Calculated properties

Experiment gives ZnGa2O4 (Fd-3m) a highest zone-centre phonon of 714 cm⁻¹ (Raman). zinc gallium oxide (ZnGa2O4) (Imma, #74) was studied in r2SCAN (remark: without LO-TO splitting), where its highest zone-center phonon equals 722 cm-1.
ordered ZnSnAs1.5Sb0.5 (C2, #5) ((001)-plane biaxial strain: -2.4%) was studied in PBEsol (remark: without LO-TO splitting), where its highest zone-center phonon equals 243 cm-1.
AlRhF6 (R-3, #148) was studied in PET-MAD-S 1.6+D3(BJ) (machine-learned potential), where its shear modulus (Hill average) equals 50.24 GPa, its Young's modulus (Hill average) equals 116.5 GPa, its highest zone-centre vibration of the computed cell equals 647.7 cm⁻¹, its energy of mixing from RhF3 and AlF3 in the R-3c structure equals 41.47 meV/atom, its Poisson's ratio (Hill average) equals 0.160 and its longitudinal speed of sound in a polycrystal equals 5.167 km/s.
barium metatantalate (BaTa2O6) (P-31m, #162) ((0001)-plane biaxial strain: +1.6%) was studied in PBEsol, where its energy relative to the unstrained cell equals 6.595 meV/atom and its mean in-plane stress, positive in tension equals 4.419 GPa.
Within HSE06, ordered Al0.5Ga0.5P0.25As0.5Sb0.25 (P1, #1) is found to have a density of 4.344 g/cm³, a mean distance to the nearest neighbour of 2.445 Å, a lattice constant a of 5.746 Å, a lattice constant b of 5.747 Å, a lattice constant c of 7.031 Å and a mean distance from Ga to its 4 nearest neighbours of 2.491 Å.
CuAl2-type In2Cu was studied in vdW-DF-C09, where its density of states within about 0.2 eV of the Fermi level equals 0.365 states/eV per atom.
Ag2ZnSnS3Se (P1) was studied in PBEsol, where its lowest optical phonon at the zone centre (negative if imaginary) equals 25.92 cm⁻¹.
Within PBEsol, Mg3Y3PdSi2 (P-62m) is found to have a shear modulus (Hill average) of 52.87 GPa, a Young's modulus (Hill average) of 129.4 GPa, an elastic constant C11 of 136.0 GPa, an elastic constant C12 of 37.81 GPa, an elastic constant C13 of 58.08 GPa and an elastic constant C33 of 124.4 GPa.
Within MACE-MPA-0 (machine-learned potential), CaAgZnSi2 (I-4m2, #119) is found to have a volume of 18.7 Å³/atom.
MgGeZn2SO3 (Pmm2, #25) was studied in MACE-MPA-0 (machine-learned potential), where its volume equals 17.2 Å³/atom.
ordered Sn0.25Si0.75 (Pmn2_1, #31) was studied in ωB97X, where its calculated band gap equals 4.85 eV.
As measured, Cs2PbCl6 (Fm-3m) has a volume of 31.57 Å³/atom (diffraction). vacancy-ordered double perovskite caesium hexachloroplumbate(IV) was studied in LDA, where its volume equals 28.3 Å³/atom.